Simulation summary

hexagonal AcInO₃ (space group P6₃cm) by r²SCAN -> mean atomic volume 16.8 Å3/atom
cubic Cu₆Se₈SnW (space group F-43m) by r2SCAN+rVV10 -> mass density 6.19 g/cm^3, E_compound − E_competing phases -11 meV atom⁻¹, atomization energy per atom 3.99 eV per atom
rhombohedral Cu₃Mg (0001) (space group R3m) by r²SCAN -> r2SCAN-calculated energy of nondissociative adsorption of CO₂ -0.46 eV
Mg19GeSe6S14 (space group I4/m) by r2SCAN+rVV10 -> formation enthalpy -1.54 eV per atom
hexagonal K₁₂OS₅ (space group P-62m) by r2SCAN+rVV10 -> mean atomic volume 27.5 Å3/atom
hexagonal Ba₂Si₃Zn (space group P6/mmm) by r2SCAN+rVV10 -> mean atomic volume 25.5 Å3/atom
cubic BLi₂Pt₃ (space group P4₃32) by r²SCAN -> formation enthalpy -0.60 eV per atom
Al₅Gd₃O₁₂ garnet by r2SCAN+rVV10 (remark: the magnetic order is undecided) -> net magnetic moment μ 0.00 μB per atom
monoclinic CS₃Tl₂ (space group C2/c) by r2SCAN+rVV10 -> formation enthalpy -0.13 eV per atom [expt.: CS3Tl2 (phase not stated): formation enthalpy -87.9 kJ/mol (298 K)]
chalcopyrite CaGeN₂ by PBEsol ΔSCF, scaled to measurement -> estimated energy of the first Ce³⁺ 4f–5d absorption band 2.81 eV
monoclinic As₅BiGa₉Ge₂Si (space group Cm) by r²SCAN -> net magnetic moment μ 0.00 μB per atom
AuVO4 (space group P21/m), (001) surface by r2SCAN+rVV10 -> semi-local DFT ionization potential (IP) 8.65 eV, depth of the conduction band minimum below the vacuum level in semilocal DFT 7.47 eV
hexagonal AcLi₂Pt₃ (space group P6/mmm) by r²SCAN -> elastic shear modulus 45 GPa, modulus of elasticity 118 GPa
orthorhombic HfIr (space group Cmcm) by r²SCAN -> mean atomic volume 17.7 Å3/atom
monoclinic IrLa₂MgO₆ (111) (space group P2₁/c) by band alignment (HSE06, as a correction to r2SCAN) (remark: about 1.4 eV less on a face of like energy) -> lower of the electron and hole barriers from GaAs (HSE06, most stable facet) -0.07 eV
hexagonal CrSiTb (space group P-62m) by r²SCAN -> elastic shear modulus 64 GPa, modulus of elasticity 154 GPa